Computed values

pseudobrookite-type magnesium dititanate, single point on the r2SCAN geometry; AFQMC, under hydrostatic pressure (remark: in a supercell of 16 atoms, carried to the infinite crystal by the RPA); bulk modulus B_0: 182 GPa [experimental value: bulk modulus 165 GPa (karrooite, pseudobrookite type, ordered cations, isothermal, K' fixed at 4, high-pressure X-ray diffraction)]
TlSe-type thallium indium diselenide; HSE06+D3; bulk modulus B_0: 34 GPa
YAG (Y3Al5O12) [Ia-3d]; revPBE+D3; bulk modulus B_0: 175 GPa [experimental value: bulk modulus 180 GPa]
Ti2InC [P63/mmc]; MS2; bulk modulus B_0: 141 GPa [experimental value: bulk modulus 148 GPa (MAX phase)]
rocksalt barium sulfide; BEEF-vdW; bulk modulus B_0: 40 GPa [experimental value: bulk modulus 55.6 GPa]
LiAlSi2O6 [C2/c]; DFT-LDA; bulk modulus B_0: 149 GPa [experimental value: bulk modulus 144 GPa (spodumene HT-C2/c)]
zirconium silicon sulfide [P4/nmm, #129]; r2SCAN meta-GGA; bulk modulus B_0: 134 GPa [experimental value: bulk modulus 141 GPa (tetragonal PbFCl-type, high-pressure synchrotron XRD)]
3R-cuprous chromite; HSE06+D3, Reuss's bound, as under hydrostatic pressure; bulk modulus B_0: 168 GPa [experimental value: bulk modulus 156 GPa (3-layer polytype, powder, synchrotron XRD in diamond anvil cell)]
rock-salt RbBr [Fm-3m]; revTPSS; bulk modulus B_0: 12 GPa [experimental value: bulk modulus 16 GPa (4.2 K)]
terbium tetraboride [P4/mbm, #127]; RPBE; bulk modulus B_0: 172 GPa [experimental value: bulk modulus 176.1 GPa (powder, 295 K, diamond-cell XRD to 10 GPa)]
rocksalt silver bromide [Fm-3m, #225]; optB88-vdW; bulk modulus B_0: 45 GPa [experimental value: bulk modulus 40.5 GPa (rock salt, single crystal, 300 K, adiabatic, from single-crystal elastic constants, ultrasonic pulse)]
rocksalt sodium bromide; vdW-DF-cx; bulk modulus B_0: 20 GPa [experimental value: bulk modulus 20.3 GPa (isothermal, static compression)]
brownmillerite Sr2Co2O5 [Ima2, #46]; r2SCAN0; bulk modulus B_0: 125 GPa
rock-salt TiN [Fm-3m]; MS2; bulk modulus B_0: 301 GPa [experimental value: bulk modulus 318 GPa (rock-salt)]
BaMn2P2 [I4/mmm, #139]; rVV10; bulk modulus B_0: 86 GPa
rocksalt zirconium nitride; optB86b-vdW; bulk modulus B_0: 261 GPa [experimental value: bulk modulus 248 GPa]
zinc-blende GaSb [F-43m], on the r2SCAN+rVV10 structure; RPA; bulk modulus B_0: 58 GPa [experimental value: bulk modulus 56 GPa (zincblende)]
calcium hexaboride [Pm-3m, #221]; AM05; bulk modulus B_0: 153 GPa [experimental value: bulk modulus 170 GPa (powder, synchrotron XRD in a diamond anvil cell at room temperature)]
barium manganese fluoride [Cmc2_1, #36]; HSE06 hybrid DFT; bulk modulus B_0: 57 GPa
ScF3 [Pm-3m]; r2SCAN meta-GGA; bulk modulus B_0: 99 GPa [experimental value: bulk modulus 61 GPa (290 K, neutron powder diffraction)]
L12 ZrRh3 [Pm-3m]; revTPSS; bulk modulus B_0: 239 GPa
delafossite PdCrO2; revPBE+D3; bulk modulus B_0: 174 GPa
scheelite-type CaMoO4 [I41/a]; RPBE; bulk modulus B_0: 61 GPa [experimental value: bulk modulus 81.5 GPa (powellite (scheelite type), K' fixed at 4, high-pressure X-ray diffraction)]
cesium dihydrogen phosphate [P2_1/m, #11]; revPBE+D3, Reuss's bound, as under hydrostatic pressure; bulk modulus B_0: 20 GPa
brucite (magnesium hydroxide); optB86b-vdW, Reuss's bound, as under hydrostatic pressure; bulk modulus B_0: 46 GPa [experimental value: bulk modulus 39.6 GPa (brucite (CdI2-type, trigonal), 300 K, synchrotron powder X-ray diffraction under pressure)]
zinc-blende InSb [F-43m]; r2SCAN0; bulk modulus B_0: 50 GPa [experimental value: bulk modulus 47.4 GPa (zincblende)]
NaAl11O17 [P63/mmc]; PBE+D3; bulk modulus B_0: 154 GPa [experimental value: bulk modulus 150 GPa (beta alumina, ceramic, nominal composition)]
LaB6 [Pm-3m]; LAK; bulk modulus B_0: 178 GPa [experimental value: bulk modulus 163.2 GPa (single crystal, 300 K, derived from measured elastic constants, sound velocity)]
monoclinic zinc tungstate; RPBE, Reuss's bound, as under hydrostatic pressure (remark: it relaxed far from the starting structure); bulk modulus B_0: 5 GPa [experimental value: bulk modulus 145 GPa (wolframite)]
cubic strontium fluoride; rVV10; bulk modulus B_0: 73 GPa [experimental value: bulk modulus 69.9 GPa (300 K, from single-crystal elastic constants)]
alpha-silver gallium oxide [R-3m, #166]; BLYP; bulk modulus B_0: 123 GPa [experimental value: bulk modulus 172 GPa (delafossite, powder, high-pressure X-ray diffraction)]
chalcopyrite copper aluminum disulfide; HSE06+D3; bulk modulus B_0: 91 GPa [experimental value: bulk modulus 99 GPa (chalcopyrite)]